Simulation summary

(110) Na4H3F surface (space group P4/mmm), slab thickness = 4.8 Å by DFT-PBE -> film thickness t from the outermost nuclear positions 2.477 Å, shortest nearest-neighbor distance 2.326 Å
zinc-blende indium phosphide (space group F-43m) by DFT-PBE -> shear modulus (VRH average) 31.26 GPa, aggregate Young's modulus Y (VRH) 79.81 GPa, elastic modulus C11 86.94 GPa, elastic modulus C12 45.81 GPa, elastic modulus C44 41.40 GPa, Poisson's ratio (Voigt–Reuss–Hill average) 0.277; vs observed: shear modulus 34.3 GPa (isotropic average of measured elastic constants), Young's modulus 89 GPa, C11 102.2 GPa (zinc blende, 300 K), C12 57.6 GPa (single crystal, 298 K), C44 46 GPa (single crystal, 298 K), Poisson's ratio 0.36
InSbSeTe2 (space group R3m), sheet, thickness of 2 layers by DFT (LDA) (remark: doubtful: the gap is so narrow that the bands may be inverted) -> hole effective mass m_h* harmonically averaged over directions 0.275 m0
Ge3Si2C3 (space group P3m1) by DFT-PBE -> DOS near E_F (about ±0.2 eV) 0.200 states/eV per atom
rhombohedral bismuth (space group R-3m) by DFT-PBE -> length of lattice vector a 4.583 Å, lattice constant c 12.10 Å, calculated density 9.462 g/cc, average nearest-neighbor distance 3.106 Å, shortest nearest-neighbor distance 3.106 Å; vs observed: a = 4.546, c = 11.862 Å (rhombohedral, 298 K), density 9.79 g/cm³ (trigonal, single crystal, 295 K)
TaNb3N4 (space group P-6m2) by DFT (LDA) -> DOS near E_F (about ±0.4 eV) 0.201 states/eV per atom
Ag12In2GaSn (space group I4/mmm) by MACE-MPA-0 (machine-learned potential) -> mean atomic volume 18.8 Å³/atom
TiHf2NbSi4 (space group Pmmm) by DFT-PBEsol -> mean atomic volume 15.9 Å³/atom
AgSbSeTe (space group P3m1), I substituting for Se, under -2% of biaxial strain in the (0001) plane, 1 in 9 by DFT-PBE -> length of lattice vector a 4.151 Å, lattice constant c 7.348 Å, average of the 6 shortest interatomic distances from the doping site 3.301 Å, per-atom volume change ΔV/V_0 3.595 %
CdZn3O4 (space group P3m1), P substituting for O (P_O) (site 2 of 4), substituted fraction x = 1/16 by PBE+D3(BJ) -> calculated E_LUMO − E_HOMO 0.000 eV
L10 MnGa (space group P4/mmm), (110) surface, 3.8 Å film by DFT-PBEsol -> DOS near E_F (about ±0.2 eV) 1.169 states/eV per atom, DOS spin polarization near E_F -64.60 %, largest single-site spin moment (m_max) 3.181 Bohr magnetons
Tl4C2TeSe (space group R3m) by DFT-PBEsol -> formation energy from the elements 0.86 eV atom⁻¹
Li2Mg (space group Cmcm), Sn substituting for Mg (Sn_Mg), substituted fraction x = 1/12 by MACE-MPA-0 (machine-learned potential) -> ΔE_sub -1.24 eV
(010) Ga4PAsSb2 surface (space group Cm), slab thickness = 4.1 Å by DFT-PBEsol -> E_surf 0.50 J/m²
(001) Ta2TiGe2Si4 surface (space group C222), slab thickness = 20.1 Å by PET-MAD-S 1.6 (machine-learned potential) -> E_surf 2.38 J/m²
(11-20) Li2AuAlAs2 surface (space group R3m), slab thickness = 4.3 Å by MACE-MPA-0 (machine-learned potential) -> E_surf 0.32 J/m²
Hf3S4Se2, Br substituting for S (Br_S) (site 1 of 2) in a sheet, x_Br = 8.33% by DFT-PBE (remark: doubtful) -> M_tot per cell 0.015 Bohr magnetons, largest single-site spin moment (m_max) 0.001 Bohr magnetons
MgScZr6Si8 (space group C2) by PET-OMAD-S (machine-learned potential) -> shear modulus (VRH average) 77.65 GPa, aggregate Young's modulus Y (VRH) 192.0 GPa, highest Gamma-point phonon wavenumber of the calculated cell 403.3 cm-1, ΔH_mix relative to ScZr3Si4 (Imm2) and MgZr3Si4 (Imm2) 1.858 meV/atom
Ga3AlN4 (space group Cm), (010) surface, 7.9 Å film by HSE06@PBE -> calculated direct band gap 3.341 eV; vs observed: Ga3AlN4 (alloy, P63mc): band gap 3.95 eV (film, 106 nm, 300 K, spectroscopic ellipsometry)
TiMoSi2 (space group Pmn21) by PET-OMat-S (machine-learned potential) -> shear modulus (VRH average) 92.75 GPa, aggregate Young's modulus Y (VRH) 235.6 GPa, Poisson's ratio (Voigt–Reuss–Hill average) 0.270, longitudinal wave speed c_L in a polycrystal 7.177 km s⁻¹, polycrystalline shear wave velocity 4.027 km s⁻¹, elastic Debye temperature θ_D 547.0 K
W2MoGeSi5 (space group Cm), (010) surface, 9.2 Å film by DFT-PBE -> workfunction 4.34 eV
(111) Co3Au surface (space group Pm-3m), slab thickness = 4.2 Å by DFT-PBEsol -> average nearest-neighbor distance 2.413 Å, film thickness t from the outermost nuclear positions 2.349 Å, shortest nearest-neighbor distance 2.355 Å
HfZrN2 (space group Pmmn), (100) surface, 4.7 Å film by DFT-PBE -> DOS near E_F (about ±0.2 eV) 0.599 states/eV per atom
NiAs-type PtSb (space group P63/mmc), neutral Sb vacancy, 32-atom cell by DFT-PBE -> DOS near E_F (about ±0.4 eV) 0.507 states/eV per atom